Task: estimate the DFT-PBE result for Li2MnV3O8 [R3m] (at 2 GPa, started as R3).
Answer: volume 10 Å³/atom

Q: What does DFT-PBEsol give for β-Y2Si2O7 [C2/m]?
A: The mean distance from the Y site to its 5 nearest neighbours is 2.250 Å.

Q: What does DFT-PBEsol give for MgCd$_2$ZnO$_4$ (magnesium cadmium zinc oxide) [Amm2]?
A: The formation energy is -1.5 eV/atom.

Task: estimate the rev-vdW-DF2 result for intermetallic HfZr [Pm$\bar{3}$m] (at p = 3 GPa).
Answer: volume 22 Å³/atom

Task: estimate the PET-OMat-S (machine-learned potential) result for LaB$_6$ (lanthanum boride) [Pm$\bar{3}$m] (ε$_{biax}$ = +3% in the (001) plane, all other strains zero).
Answer: energy relative to the unstrained cell 26.83 meV/atom and mean in-plane stress, positive in tension 13.13 GPa

Task: estimate the PET-OMat-S (machine-learned potential) result for intermetallic PtCuNi [F$\bar{4}$3m].
Answer: lowest optical phonon at the zone centre (negative if imaginary) 139.6 cm⁻¹

Task: estimate the SevenNet-l3i5 (machine-learned potential) result for Mg$_4$SnS$_3$Te$_2$ [I4mm].
Answer: lowest optical phonon at the zone centre (negative if imaginary) -74.30 cm⁻¹

Q: What does revPBE+D3(BJ) give for CaPbO$_2$ (calcium lead oxide) [Pmma]?
A: The mean electron effective mass is 0.21 m_e.

Q: What does DFT-PBE give for WMo$_5$N$_6$ (tungsten molybdenum nitride) [P$\bar{3}$m1]?
A: The formation energy is -0.4 eV/atom.

Q: What does DFT-PBE give for Ir$_2$GeSi [Pmn2$_1$]?
A: The density of states within about 0.2 eV of the Fermi level is 0.476 states/eV per atom.

Q: What does DFT-r2SCAN give for Cr$_2$Se$_3$ (chromium selenide) [R$\bar{3}$]?
A: The density of states within about 0.2 eV of the Fermi level is 0.044 states/eV per atom and the largest spin moment on one atom is 2.925 μB.
In experiments on it, the ordered moment is 2.6 μB (for Cr, 6.5 K, quoted from the magnetic structure study of Adachi et al.).

Task: estimate the DFT-r2SCAN result for 4H-Au [P63/mmc].
Answer: density of states within about 0.2 eV of the Fermi level 0.273 states/eV per atom

Q: What does DFT-PBEsol give for MoRe$_2$O$_9$ (molybdenum rhenium oxide) [P4/mmm] (under biaxial strain of +1% in the (100) plane)?
A: The mean in-plane stress, positive in tension is 6.286 GPa.

Q: What does DFT (LDA) give for Pt$_4$S$_3$Se$_5$ [P3m1] ([0001]–[1$\bar{1}$00] shear strain: +3%)?
A: The calculated band gap is 0.0 eV.

Q: What does DFT-PBE give for Ti$_3$CN$_2$ [C2/c]?
A: The formation energy is -1.5 eV/atom.

Task: estimate the DFT-PBE result for V$_2$S$_3$Se [P3m1].
Answer: net magnetic moment 0.1 μB/atom

Task: estimate the DFT-PBEsol result for HfTi$_3$O$_8$ (hafnium titanium oxide) [P2] (remark: doubtful: it includes the strain energy of another functional's geometry).
Answer: formation energy -3.2 eV/atom

Q: What does DFT-PBE give for ZrPtS$_4$ (zirconium platinum sulfide) [C2/m] (under biaxial strain of +1.5% in the (100) plane)?
A: The calculated band gap is 0.3 eV.

Task: estimate the HSE06@PBE result for TeSe$_{11}$ [C2] (under biaxial strain of +2.4% in the (001) plane).
Answer: calculated band gap 1.1 eV

Task: estimate the optB86b-vdW result for intermetallic Li$_2$IrGa [F$\bar{4}$3m].
Answer: formation energy -0.4 eV/atom

Task: estimate the DFT-PBE result for intermetallic RhPtPb$_4$ [Cmme].
Answer: lattice constant a 5.899 Å, lattice constant b 9.814 Å, lattice constant c 9.829 Å, density 13.15 g/cm³, mean distance to the nearest neighbour 2.951 Å and shortest distance from Pt to its first shell of neighbours 2.950 Å

Task: estimate the DFT-PBEsol result for AgInCuSn [Pm] (-1.2% biaxial strain in the (001) plane).
Answer: lattice constant a 5.375 Å, lattice constant b 4.145 Å, lattice constant c 6.825 Å, density 8.845 g/cm³, mean distance to the nearest neighbour 2.686 Å and shortest distance from In to its first shell of neighbours 2.706 Å

Task: estimate the DFT-PBE result for Cd$_5$S$_3$SeTe [R3m].
Answer: formation energy -0.6 eV/atom

Q: What does DFT-PBEsol give for a two-dimensional structure of Pb$_4$S$_2$SeTe (remark: doubtful)?
A: The electron affinity is 3.1 eV.

Q: What does PBE+D3(BJ) give for intermetallic PdRu$_3$ [Pm$\bar{3}$m]?
A: The volume is 14 Å³/atom.

Task: estimate the DFT (LDA) result for Cd$_2$ZnTe$_3$ (cadmium zinc telluride) [I$\bar{4}$m2].
Answer: hole mass (harmonic mean over directions) 0.152 m_e

Q: What does WC give for Nb8CN7 [P-3m1] (+1.5% shear strain between [1-100] and [0001])?
A: The density of states within about 0.4 eV of the Fermi level is 0.274 states/eV per atom.

Task: estimate the DFT-r2SCAN result for IrWO$_5$ (iridium tungsten oxide) [Amm2].
Answer: density of states within about 0.2 eV of the Fermi level 0.238 states/eV per atom

Q: What does optB88-vdW give for LiCuIn$_2$Te$_4$ (lithium copper indium telluride) [I$\bar{4}$] (under biaxial strain of +2% in the (001) plane)?
A: The mean electron effective mass is 0.09 m_e.

Task: estimate the DFT-r2SCAN result for MoNbS$_4$ (molybdenum niobium sulfide) [Cmmm].
Answer: density of states within about 0.2 eV of the Fermi level 0.653 states/eV per atom

Q: What does MACE-MPA-0 (machine-learned potential) give for LaScB$_2$O$_6$ [R$\bar{3}$] (+1.5% strain applied along the [11$\bar{2}$0] axis)?
A: The volume is 12 Å³/atom.

Task: estimate the HSE06@PBE result for Na$_3$NbO$_8$ (sodium niobium oxide) [I$\bar{4}$2m].
Answer: calculated band gap 5.1 eV